{"formula": "Ge5Si3", "sg": "P3m1", "case": "+1% biaxial strain in the (0001) plane", "xc": "PBE", "perpendicular strain ε⊥ along the (0001) normal [%]": -0.302}
{"formula": "Ga₃AlPAs₃", "sg": "Cm", "xc": "r2SCAN", "remark": "doubtful: it includes the strain energy of another functional's geometry", "formation enthalpy [eV per atom]": -0.51}
{"formula": "SrCdPF", "sg": "P4/nmm", "xc": "PET-MAD-S 1.6 (machine-learned potential)", "formation enthalpy [eV per atom]": -2.04}
{"formula": "NbWSi₄", "sg": "Amm2", "case": "+2.4% equibiaxial strain in (010)", "xc": "PBE", "remark": "doubtful", "E_strain [meV atom⁻¹]": 14.09}
{"formula": "InCoO₃", "sg": "P6₃/mmc", "xc": "PBEsol", "density of states N(E) averaged over approximately EF ± 0.2 eV [states/eV per atom]": 0.608, "spin polarization near the Fermi level [%]": -81.27, "maximum local spin moment [Bohr magnetons]": 1.421}
{"formula": "PtCdC₂", "sg": "P4/nmm", "case": "under an applied pressure of 10 GPa", "xc": "PET-OMat-S (machine-learned potential)", "remark": "doubtful: it relaxed to a cell whose proportions differ from the given one's by over 8%", "cell volume per atom [Å³/atom]": 12.9}
{"formula": "InAl3O6", "sg": "Cm", "xc": "HSE06@PBE", "theoretical minimum direct band gap [eV]": 4.265}
{"formula": "Fe₂Co₃Ni", "sg": "Cm", "case": "(100) biaxial strain, ε∥ = +2.25%, ε⊥ = 0", "xc": "PBE", "total magnetic moment per atom [μB per atom]": 1.86}
{"formula": "SnGeSe₄", "sg": "I4̄", "xc": "HSE06@PBE", "theoretical bandgap [eV]": 2.26}
{"formula": "CaMgF4", "sg": "Cmc21", "xc": "PBE", "maximum distance from Mg to its first-shell neighbors [angstrom]": 2.109}
{"formula": "manganese(II) selenide", "sg": "P6₃/mmc", "xc": "LAK", "cell volume per atom [Å³/atom]": 20.7, "lab value": "MnSe (P63mc): volume = 24.70 Å³/atom (diffraction)"}
{"formula": "BaSr2O3", "sg": "P-3m1", "case": "-1% uniaxial strain along [0001]", "xc": "RPBE", "remark": "without LO-TO splitting", "top zone-centre optical mode [cm^-1]": 411}
{"formula": "SiGe", "sg": "P6₃/mmc", "xc": "PBEsol", "density of states N(E) averaged over approximately EF ± 0.2 eV [states/eV per atom]": 0.345, "average Fermi velocity [10⁵ m/s]": 11.72, "total-energy difference E − E_Cm [meV atom⁻¹]": 256.5}
{"formula": "NbSnSe₂Te₂", "sg": "P2/m", "xc": "PBE+D3(BJ)", "lattice parameter along the a axis [angstrom]": 6.118, "length of lattice vector b [angstrom]": 3.674, "lattice constant c [angstrom]": 7.057, "theoretical density [g/cc]": 6.540, "⟨dNN⟩ [angstrom]": 2.686, "conventional unit-cell parameter β [°]": 90.24}
{"formula": "CoNi2Pd", "sg": "Cmmm", "xc": "PBE", "theoretical bandgap [eV]": 0.00}
{"formula": "TiMoCN", "sg": "P3m1", "case": "+1% strain along the [0001] axis, no transverse cell relaxation", "xc": "SCAN", "theoretical bandgap [eV]": 0.00}